Computed values

Within r2SCAN, trigonal ordered Sc0.25In0.75N (space group P3m1, trigonal) is found to have a volume per atom of 15.3 A^3/atom.
cubic ordered Sc0.75In0.25N (space group Pm-3m, cubic) (at 20 GPa) was studied in MACE-MPA-0 (machine-learned potential), where its volume per atom equals 10.9 A^3/atom.
Within PBEsol, rhombohedral BiRuO3 (bismuth ruthenium oxide) (space group R3c, rhombohedral) (+1.5% biaxial strain in the (0001) plane) is found to have a volume per atom of 11.9 A^3/atom.
Within PBEsol, cubic ordered BaZr0.5Ti0.5O3 (space group Fm-3m, cubic) (-3.6% uniaxial strain along [001]) is found to have a volume per atom of 13.3 A^3/atom.
Within PET-OMat-S (machine-learned potential), trigonal InGaAlP3 (indium gallium aluminum phosphide) (space group P3m1, trigonal) is found to have a volume per atom of 22.6 A^3/atom.
Within MACE-MPA-0 (machine-learned potential), rhombohedral LaAlO3 (at 6 GPa) is found to have a volume per atom of 10.8 A^3/atom. As measured, LaAlO3 (R-3c) at ambient pressure has a volume of 11.05 Å³/atom (diffraction).
Within optB88-vdW, MgZn3Te4 (space group P3m1) is found to have a volume per atom of 31.2 A^3/atom.
Within SevenNet-0 (machine-learned potential), Mg2Bi2O7 (space group C2/m) is found to have a volume per atom of 15.6 A^3/atom.
Within PBEsol, tetragonal ordered Ga0.875Al0.125P (space group P-4m2, tetragonal) (+2.4% biaxial strain in the (001) plane) is found to have a volume per atom of 20.7 A^3/atom.
Within PBEsol, Ge3Si3N8 (space group P-6) (-3% uniaxial strain along [11-20]) is found to have a volume per atom of 11.2 A^3/atom.
Within CHGNet 0.3.0 (machine-learned potential), rhombohedral RbAsF6 (space group R-3, rhombohedral) (remark: doubtful) is found to have a volume per atom of 16.7 A^3/atom.
Within r2SCAN, LaInPb (space group I41md) is found to have a volume per atom of 31.9 A^3/atom.